Calculated properties

| Compound | Symmetry | Case | Method | Remark | Result | experiment |
|---|---|---|---|---|---|---|
| Cs3PS3 | R3m | - | DD-RSH-CAM | - | calculated largest energy gap near the Fermi level 4.336 eV; calculated energy gap between occupied and unoccupied states 4.336 eV | - |
| ferroelectric orthorhombic ZrO2 | - | Cd atom occupying a Zr lattice site (Cd_Zr), 12.5% Cd doping | hybrid DFT (HSE06) | - | calculated largest energy gap near the Fermi level 3.781 eV; calculated energy gap between occupied and unoccupied states 0.972 eV; total spin moment per cell 2 μ_B; highest spin moment of any atom 0.540 μ_B | undoped ZrO2 (phase not stated): band gap = 5.8 eV |
| MgCd3Zn2O6 | Cm | neutral O vacancy (V_O) (site 6 of 6), 24-site supercell | hybrid DFT (HSE06) | - | calculated largest energy gap near the Fermi level 1.579 eV; calculated energy gap between occupied and unoccupied states 1.579 eV | - |
| Pb6SnSe4Te3 | Cm | neutral Te vacancy (V_Te) (site 3 of 3), 42-site supercell | DFT (r2SCAN) | - | calculated largest energy gap near the Fermi level 0.441 eV; calculated energy gap between occupied and unoccupied states 0.441 eV | - |
| HfSn3S4Se4 | P1 | - | rVV10 | - | calculated largest energy gap near the Fermi level 0.215 eV; calculated energy gap between occupied and unoccupied states 0.215 eV | - |
| α-Cs2CdI4 | P21/m | Au substituting for Cd, 1 in 4 | hybrid DFT (HSE06) | - | calculated largest energy gap near the Fermi level 3.192 eV; calculated energy gap between occupied and unoccupied states 0.000 eV | - |
| Y3CuGeSe7 | P63 | Mn atom occupying a Cu lattice site (Mn_Cu), site fraction 1/4 | DFT (PBEsol) | doubtful: the moment doesn't fit the electron count, so bands are partly filled on this k-mesh | calculated largest energy gap near the Fermi level 0.808 eV; calculated energy gap between occupied and unoccupied states 0.000 eV | - |
| Sn4PtS9Se | P3m1 | - | optPBE-vdW | - | calculated largest energy gap near the Fermi level 0.790 eV; calculated energy gap between occupied and unoccupied states 0.790 eV | - |
| rhombohedral LiNbO3 | R3c | Au atom occupying a Li lattice site (Au_Li), site fraction 1/8 | PBE0 | - | calculated largest energy gap near the Fermi level 4.402 eV; calculated energy gap between occupied and unoccupied states 4.402 eV | undoped LiNbO3 (R3c): optical gap = 3.8 eV (single crystal, approximate, absorption edge at 330 nm) |
| Si5Ge3Sn2 | Imm2 | neutral Ge-on-Sn antisite (Ge_Sn) (next to 2 Ge and 2 Si), 30-site supercell | hybrid DFT (HSE06) | - | calculated largest energy gap near the Fermi level 0.695 eV; calculated energy gap between occupied and unoccupied states 0.695 eV | - |
| LaZr2NbO8 | C2 | - | DFT (PBEsol) | doubtful: it relaxed to a cell whose proportions differ from the given one's by over 8% | calculated largest energy gap near the Fermi level 3.467 eV; calculated energy gap between occupied and unoccupied states 3.467 eV | - |
| La2PbTiO6 | R3 | Bi atom occupying a Pb lattice site (Bi_Pb), site fraction 1/4 | hybrid DFT (HSE06) | doubtful | calculated largest energy gap near the Fermi level 1.705 eV | - |
| K2BaMo2O8 | R-3m | neutral Ba-on-K antisite (Ba_K), 26-site supercell | DFT (r2SCAN) | - | calculated largest energy gap near the Fermi level 4.542 eV; calculated energy gap between occupied and unoccupied states 0.000 eV | - |
| As2SSe2 | R-3m | - | HSE06+D3(BJ) | - | calculated largest energy gap near the Fermi level 0.870 eV; calculated energy gap between occupied and unoccupied states 0.870 eV | As2SSe2 (amorphous): optical gap = 1.62 eV (298 K, glass; edge at 15% transmission, 0.178 cm thick (absorption about 8 cm-1), optical transmission) |
| VP2O7 | P1 | Cl atom occupying an O lattice site (Cl_O) (site 2 of 4), site fraction 1/28 | DSH | - | calculated largest energy gap near the Fermi level 5.824 eV; calculated energy gap between occupied and unoccupied states 5.824 eV; total spin moment per cell 5 μ_B; highest spin moment of any atom 1.568 μ_B | - |
| c-Zr3N4 | - | F atom occupying a N lattice site (F_N), site fraction 1/16 | hybrid DFT (HSE06) | - | calculated largest energy gap near the Fermi level 1.657 eV; calculated energy gap between occupied and unoccupied states 0.000 eV | undoped Zr3N4 (cubic Th3P4 type, I-43d): band gap = 1.6 eV (direct; spectroscopy combined with theory, soft X-ray spectroscopy) |
| cubic CsCdCl3 | Pm-3m | Pb atom occupying a Cd lattice site (Pb_Cd), site fraction 1/8 | r²SCAN+rVV10 | - | calculated largest energy gap near the Fermi level 3.104 eV; calculated energy gap between occupied and unoccupied states 3.104 eV | undoped CsCdCl3 (P63/mmc): optical gap = 4.75 eV (optical absorption) |
| CsAgZrF6 | P312 | - | hybrid DFT (HSE06) | - | calculated largest energy gap near the Fermi level 5.511 eV; calculated energy gap between occupied and unoccupied states 5.511 eV | - |
| Ga4Al3P7 | I-4m2 | O substituting for P (site 3 of 4), 14.3% O | DFT (PBEsol) | - | calculated largest energy gap near the Fermi level 0.314 eV; calculated energy gap between occupied and unoccupied states 0.000 eV | - |
| GaAlS3 | R32 | Se atom occupying a S lattice site (Se_S) (site 1 of 2), site fraction 1/24 | hybrid DFT (HSE06) | - | calculated largest energy gap near the Fermi level 2.264 eV; calculated energy gap between occupied and unoccupied states 2.264 eV | - |
| GeSi5 | P-6m2 | neutral Si vacancy (site 2 of 5), 48-atom cell | DD-RSH-CAM | - | calculated largest energy gap near the Fermi level 0.348 eV; calculated energy gap between occupied and unoccupied states 0.348 eV | - |
| SiGe | Amm2 | at a (10-10) biaxial strain of +1.5% | DFT (r2SCAN) | - | calculated largest energy gap near the Fermi level 0.456 eV; calculated energy gap between occupied and unoccupied states 0.456 eV | Si0.5Ge0.5 (alloy, amorphous): optical gap = 1.45 eV (film, hydrogenated a-Si,Ge:H, about 50 at.% Ge, glow discharge, Tauc plot) |
| KHTe | P1 | Se atom occupying a Te lattice site (Se_Te) (3-fold site), 16.7% Se doping | HISS | - | calculated largest energy gap near the Fermi level 1.372 eV; calculated energy gap between occupied and unoccupied states 1.372 eV | - |
| BaAgInP2 | C2/m | - | DFT (r2SCAN) | - | calculated largest energy gap near the Fermi level 0.334 eV; calculated energy gap between occupied and unoccupied states 0.334 eV | - |
| Li8PtO6 | R-3 | Mn substituting for Li (12-fold site), 12.5% Mn | DD-r²SCANH | - | calculated largest energy gap near the Fermi level 4.574 eV; calculated energy gap between occupied and unoccupied states 4.574 eV; total spin moment per cell 4 μ_B; highest spin moment of any atom 3.446 μ_B | - |
| CdZnSe2 | I-42d | neutral native Se interstitial (Se_i), 32-site supercell | hybrid DFT (HSE06) | - | calculated largest energy gap near the Fermi level 1.472 eV; calculated energy gap between occupied and unoccupied states 1.472 eV | undoped CdZnSe2 (alloy, F-43m): band gap = 2.1 eV (experimental value quoted from Adachi's 2009 compilation) |
| Cs2MgFeC6N6 | Fm-3m | Al substituting for C, 1 in 12 | hybrid DFT (HSE06) | - | calculated largest energy gap near the Fermi level 2.297 eV; calculated energy gap between occupied and unoccupied states 2.118 eV; total spin moment per cell 1 μ_B; highest spin moment of any atom 0.603 μ_B | - |
| Ni2GeO4 | Fd-3m | Ta substituting for Ge, 1 in 4 | DD-RSH-CAM | doubtful: the moment doesn't fit the electron count, so bands are partly filled on this k-mesh | calculated largest energy gap near the Fermi level 4.227 eV; calculated energy gap between occupied and unoccupied states 0.000 eV; total spin moment per cell 15.5 μ_B; highest spin moment of any atom 1.809 μ_B | - |
| 6H-perovskite Ba3CaRu2O9 | - | Bi atom occupying a Ru lattice site (Bi_Ru), site fraction 1/4 | r²SCAN+rVV10 | not the ground state | calculated largest energy gap near the Fermi level 0.805 eV; calculated energy gap between occupied and unoccupied states 0.805 eV | - |
| MnV2ZrO6 | R3 | - | AM05 | - | calculated largest energy gap near the Fermi level 0.447 eV; calculated energy gap between occupied and unoccupied states 0.000 eV | - |
| MgCd2Sn3O6 | P1 | P substituting for O (next to 2 Cd and 2 Sn), 1 in 12 | HSE06+D3(BJ) | - | calculated largest energy gap near the Fermi level 0.898 eV; calculated energy gap between occupied and unoccupied states 0.898 eV; total spin moment per cell 1 μ_B; highest spin moment of any atom 0.236 μ_B | - |
| CsF2 | I4/mmm | Rb atom occupying a Cs lattice site (Rb_Cs), site fraction 1/18 | DSH | - | calculated largest energy gap near the Fermi level 7.600 eV; calculated energy gap between occupied and unoccupied states 7.600 eV | - |